Simulation summary

| Formula | Symmetry | Case | Method | Remark | Result | experimental value |
|---|---|---|---|---|---|---|
| Fe2SbTe | P-6m2 | - | PET-OMat-S (machine-learned potential) | - | lowest optical-branch frequency at the BZ center (negative for an imaginary mode) 103.5 cm-1 | - |
| ordered Mg0.5Hg0.5I2 | P-4m2 | - | PBE+D3 | - | bulk modulus B 14 GPa | - |
| Ca2Mn2Bi6O13 | Pm | - | PBE+U | - | cell length a 5.926 angstrom; lattice parameter b 7.274 angstrom; unit cell dimension c 9.102 angstrom; angle β between the conventional lattice vectors a and c 108.3 deg | - |
| MgCdZn2O4 | Amm2 | -1.6% uniaxial strain along [010] | DFT-PBEsol | doubtful: differences from other cells or methods may come from unequal k-meshes, smearings or other settings | electron effective mass m* 0.17 m_e | - |
| GaAl2N3 | P3m1 | (0001)-plane biaxial strain: -1% | DFT (LDA) | - | harmonic mean of the directional hole effective masses 0.683 m_e | - |
| ordered TiGa0.5Al0.5 | Cmmm | - | PET-OMat-S (machine-learned potential) | - | V/N 16.0 Å³ per atom | - |
| ordered Sn0.375Si0.125Ge0.5 | P-43m | (001)-plane biaxial strain: -0.8% | DFT-PBE | - | DOS within ~0.2 eV of EF 0.033 states/eV per atom; energy difference ΔE with respect to the unstrained lattice 1.109 meV per atom; average in-plane stress (tensile positive) -0.742 GPa | - |
| SrAg5 | P6/mmm | - | AM05 | - | total density of states (TDOS) at EF 0.411 states/eV per atom | - |
| ordered Sc2Se1.5Te1.5 | Cm | - | DFT (LDA) | - | total density of states (TDOS) at EF 0.155 states/eV per atom | - |
| AlB2P2As | Imm2 | -2% uniaxial strain along [010] | vdW-DF-cx | - | calculated lowest direct bandgap 0.385 eV | - |
| V9Co3InGa3 | Pm | - | DFT-PBE | - | calculated band gap on the k-point mesh, which may exceed the true gap (0 if below 0.1 eV) 0.00 eV | - |
| TiVMoSi6 | P2 | - | DFT (LDA) | - | DOS within ~0.2 eV of EF 0.396 states/eV per atom | - |
| RuFe2Pd | P4/mmm | under 8 GPa | DFT (r2SCAN) | doubtful | net magnetic moment μ 0.00 μB/atom | - |
| monoclinic gallium(III) oxide | - | +2% strain applied along the [010] axis | HSE06@PBE | - | calculated band gap Eg 3.55 eV | unstrained Ga2O3 (β, C2/m): band gap = 4.7 eV |
| Al2B3N3P2 | Cm | under 5 GPa | rVV10 | - | calculated band gap Eg 0.87 eV | - |
| Sn2PtS5Se | P3m1 | uniaxial [0001] strain of +1%, laterally clamped | DFT (LDA) | doubtful: it includes the strain energy of another functional's geometry | energy difference ΔE with respect to the unstrained lattice 1.602 meV per atom | - |
| CdZn2S3 | P3m1 | uniaxial [1-100] strain of -3.6%, laterally clamped | Stillinger-Weber (force field) | - | energy difference ΔE with respect to the unstrained lattice 10.88 meV per atom; σ_uniaxial (tensile > 0) -4.388 GPa | - |
| TiMo | Cmmm | uniaxial [010] strain of -2.4%, laterally clamped | DFT-PBE | - | lowest optical-branch frequency at the BZ center (negative for an imaginary mode) 169.7 cm-1 | - |
| CdZn3S4 | P3m1 | - | DFT-PBE | - | E_f -0.71 eV/atom | - |
| iron(II) iodide | - | 2D sheet, isotropic in-plane strain of -1.2% | HSE03 | - | net magnetic moment μ 1.33 μB/atom | - |
| TaNiAl2 | I-4m2 | - | optB86b-vdW | - | V/N 14.6 Å³ per atom | - |
| MnFeC2O6 | R-3 | ε_biax = +3% in the (0001) plane, all other strains zero | DFT-PBE | - | net magnetic moment μ 0.10 μB/atom | - |
| Sc2BiSbSe4Te2 | - | 2D sheet | DFT (r2SCAN) | doubtful | conduction band minimum below the vacuum level 3.10 eV | - |
| Ta2O5 | C2/m | -1.5% biaxial strain in the (001) plane | optB88-vdW | - | calculated lowest direct bandgap 2.120 eV | unstrained Ta2O5 (Amm2): band gap = 4.0 eV (powder, diffuse reflectance) |
| ordered AlP0.5As0.5 | R3m | - | DFT-PBEsol | - | V/N 21.6 Å³ per atom | - |
| SiGe5N8 | Pm | -0.8% biaxial strain in the (001) plane | PET-OMat-S (machine-learned potential) | - | energy difference ΔE with respect to the unstrained lattice 1.804 meV per atom; average in-plane stress (tensile positive) -2.929 GPa | - |
| Al4TeSeS2 | P3m1 | P3m1 order with 0% unlike pairs | PBE+D3(BJ) | - | D_calc 3.238 g/cm3; average distance from each atom to its closest neighbor 2.438 angstrom; cell length a 3.724 angstrom; unit cell dimension c 32.33 angstrom | - |
| NbMoS3Se | P3m1 | - | GFN1-xTB (tight binding) | doubtful: it relaxed to a cell whose proportions differ from the given one's by over 8% | V/N 17.3 Å³ per atom | - |
| ordered CoGe0.25Si0.75 | R3 | (0001)-plane biaxial strain: +0.5% | DFT (r2SCAN) | - | V/N 11.0 Å³ per atom | - |
| Zr3Si3N8 | R3 | in the Ge3Si3N8 lattice | DFT (LDA) | - | harmonic mean of the directional hole effective masses 2.167 m_e | - |
| IrNiGe | P63/mmc | - | PET-OMat-S (machine-learned potential) | - | E_f -0.13 eV/atom | - |
| YNbO4 | P21/c | +2.4% biaxial strain in the (001) plane | DFT (r2SCAN) | doubtful | energy difference ΔE with respect to the unstrained lattice 12.57 meV per atom | - |